{"formula": "Ti5B4C3", "sg": "P-3m1", "xc": "DFT (r2SCAN)", "lowest principal value of ρe-ph at 300 K from the r2SCAN functional [micro-ohm cm]": 12.02, "resistivity anisotropy ρ_max/ρ_min (r2SCAN)": 1.02, "electrical resistivity due to phonon scattering at 77 K, calculated with Ziman's formula and the r2SCAN functional [micro-ohm cm]": 0.37, "phonon-limited (1/ρ)(dρ/dT) at T = 300 K from r2SCAN [% per K]": 0.545, "Drude relaxation time at 300 K (r2SCAN) [fs]": 31.9, "r2SCAN plasma frequency [eV]": 3.56}
{"formula": "Ti8C4N3", "sg": "C2/m", "xc": "DFT (r2SCAN)", "lowest principal value of ρe-ph at 300 K from the r2SCAN functional [micro-ohm cm]": 22.77}
{"formula": "SrCu9Au4", "sg": "I4/mcm", "xc": "DFT (r2SCAN)", "lowest principal value of ρe-ph at 300 K from the r2SCAN functional [micro-ohm cm]": 9.10}
{"formula": "ScZr3N4", "sg": "Pm-3m", "xc": "DFT (r2SCAN)", "lowest principal value of ρe-ph at 300 K from the r2SCAN functional [micro-ohm cm]": 12.72, "resistivity anisotropy ρ_max/ρ_min (r2SCAN)": 1.00, "electrical resistivity due to phonon scattering at 77 K, calculated with Ziman's formula and the r2SCAN functional [micro-ohm cm]": 0.96, "phonon-limited (1/ρ)(dρ/dT) at T = 300 K from r2SCAN [% per K]": 0.446, "Drude relaxation time at 300 K (r2SCAN) [fs]": 6.5, "r2SCAN plasma frequency [eV]": 7.72}
{"formula": "KNaTaWO6", "sg": "R-3m", "xc": "DFT (r2SCAN)", "lowest principal value of ρe-ph at 300 K from the r2SCAN functional [micro-ohm cm]": 19.02, "resistivity anisotropy ρ_max/ρ_min (r2SCAN)": 2.59, "electrical resistivity due to phonon scattering at 77 K, calculated with Ziman's formula and the r2SCAN functional [micro-ohm cm]": 1.66, "phonon-limited (1/ρ)(dρ/dT) at T = 300 K from r2SCAN [% per K]": 0.487, "Drude relaxation time at 300 K (r2SCAN) [fs]": 19.3, "r2SCAN plasma frequency [eV]": 3.26}
{"formula": "Au2SnSb", "sg": "P4/mmm", "xc": "DFT (r2SCAN)", "lowest principal value of ρe-ph at 300 K from the r2SCAN functional [micro-ohm cm]": 10.88, "resistivity anisotropy ρ_max/ρ_min (r2SCAN)": 1.13, "electrical resistivity due to phonon scattering at 77 K, calculated with Ziman's formula and the r2SCAN functional [micro-ohm cm]": 2.53, "phonon-limited (1/ρ)(dρ/dT) at T = 300 K from r2SCAN [% per K]": 0.340, "Drude relaxation time at 300 K (r2SCAN) [fs]": 4.8, "r2SCAN plasma frequency [eV]": 9.50}
{"formula": "Sc2O", "sg": "C2/c", "xc": "DFT (r2SCAN)", "lowest principal value of ρe-ph at 300 K from the r2SCAN functional [micro-ohm cm]": 41.85, "resistivity anisotropy ρ_max/ρ_min (r2SCAN)": 2.28, "electrical resistivity due to phonon scattering at 77 K, calculated with Ziman's formula and the r2SCAN functional [micro-ohm cm]": 5.79, "phonon-limited (1/ρ)(dρ/dT) at T = 300 K from r2SCAN [% per K]": 0.406, "Drude relaxation time at 300 K (r2SCAN) [fs]": 12.3, "r2SCAN plasma frequency [eV]": 2.50}
{"formula": "W7N", "sg": "Amm2", "xc": "DFT (r2SCAN)", "lowest principal value of ρe-ph at 300 K from the r2SCAN functional [micro-ohm cm]": 13.89, "resistivity anisotropy ρ_max/ρ_min (r2SCAN)": 2.21, "electrical resistivity due to phonon scattering at 77 K, calculated with Ziman's formula and the r2SCAN functional [micro-ohm cm]": 2.51, "phonon-limited (1/ρ)(dρ/dT) at T = 300 K from r2SCAN [% per K]": 0.380, "Drude relaxation time at 300 K (r2SCAN) [fs]": 8.3, "r2SCAN plasma frequency [eV]": 5.65}
{"formula": "MnP-type NiSi", "sg": "Pnma", "xc": "DFT (r2SCAN)", "lowest principal value of ρe-ph at 300 K from the r2SCAN functional [micro-ohm cm]": 8.89, "resistivity anisotropy ρ_max/ρ_min (r2SCAN)": 1.08, "electrical resistivity due to phonon scattering at 77 K, calculated with Ziman's formula and the r2SCAN functional [micro-ohm cm]": 1.02, "phonon-limited (1/ρ)(dρ/dT) at T = 300 K from r2SCAN [% per K]": 0.392, "Drude relaxation time at 300 K (r2SCAN) [fs]": 18.0, "r2SCAN plasma frequency [eV]": 5.41, "expt.": "plasma energy 3.8 eV (Drude fit to optical constants)"}
{"formula": "LiCuAs", "sg": "F-43m", "xc": "DFT (r2SCAN)", "lowest principal value of ρe-ph at 300 K from the r2SCAN functional [micro-ohm cm]": 10.07, "resistivity anisotropy ρ_max/ρ_min (r2SCAN)": 1.00, "electrical resistivity due to phonon scattering at 77 K, calculated with Ziman's formula and the r2SCAN functional [micro-ohm cm]": 1.46, "phonon-limited (1/ρ)(dρ/dT) at T = 300 K from r2SCAN [% per K]": 0.370, "Drude relaxation time at 300 K (r2SCAN) [fs]": 10.9, "r2SCAN plasma frequency [eV]": 6.68}
{"formula": "LuHfN2", "sg": "R-3m", "xc": "DFT (r2SCAN)", "lowest principal value of ρe-ph at 300 K from the r2SCAN functional [micro-ohm cm]": 11.20, "resistivity anisotropy ρ_max/ρ_min (r2SCAN)": 1.08, "electrical resistivity due to phonon scattering at 77 K, calculated with Ziman's formula and the r2SCAN functional [micro-ohm cm]": 1.11, "phonon-limited (1/ρ)(dρ/dT) at T = 300 K from r2SCAN [% per K]": 0.454, "Drude relaxation time at 300 K (r2SCAN) [fs]": 9.3, "r2SCAN plasma frequency [eV]": 6.71}
{"formula": "Nb2V3Si", "sg": "P63/mmc", "xc": "DFT (r2SCAN)", "lowest principal value of ρe-ph at 300 K from the r2SCAN functional [micro-ohm cm]": 39.52, "resistivity anisotropy ρ_max/ρ_min (r2SCAN)": 1.96, "electrical resistivity due to phonon scattering at 77 K, calculated with Ziman's formula and the r2SCAN functional [micro-ohm cm]": 7.69, "phonon-limited (1/ρ)(dρ/dT) at T = 300 K from r2SCAN [% per K]": 0.375, "Drude relaxation time at 300 K (r2SCAN) [fs]": 6.5, "r2SCAN plasma frequency [eV]": 3.58}